Computed values

Within evGW0, wurtzite-derived Zn2PN3 (on the r2SCAN structure) is found to have a theoretical bandgap energy of 4.65 eV. Experiment gives Zn2PN3 (Cmc21) a band gap of 3.8 eV (powder, 295 K, diffuse reflectance).
Within HSE06+D3, α-Zn2BaAs2 is found to have a theoretical bandgap energy of 0.71 eV. In the lab, Zn2BaAs2 (tetragonal ThCr2Si2-type (beta), I4/mmm) shows a band gap of 0.23 eV (ceramic, four-probe dc conductivity).
cubic zinc sulfide was studied in HSE06+D3, where its theoretical bandgap energy equals 3.46 eV. In the lab, ZnS (F-43m) shows a band gap of 3.6 eV (sphalerite, at Γ).
rock-salt potassium bromide (Fm-3m) (on the r2SCAN+rVV10 structure) was studied in r²SCAN with spin-orbit coupling, where its theoretical bandgap energy equals 5.00 eV. In experiments on KBr (Fm-3m), the band gap is 7.5 eV (NaCl structure, approximate value).
Within G0W0@r²SCAN, dicalcium germanide (Ca2Ge) (Pnma) (on the r2SCAN structure) is found to have a theoretical bandgap energy of 0.95 eV.
Within r²SCANh, the gallium niobium sulfide GaNb4S8 (F-43m) is found to have a theoretical bandgap energy of 0.00 eV. In the lab, it shows a band gap of 0.13 eV (cubic lacunar spinel, single crystal, 300 K, infrared reflectivity).
Within HSE06+D3, IrSe2 (Pnma) is found to have a theoretical bandgap energy of 0.83 eV. Experimentally, it has an optical gap of 1.0 eV (298 K, approximate).
B2 thallium bromide (on the r2SCAN+rVV10 structure) was studied in LC-ωPBE, where its theoretical bandgap energy equals 6.65 eV. In the lab, TlBr (Pm-3m) shows a band gap of 2.68 eV.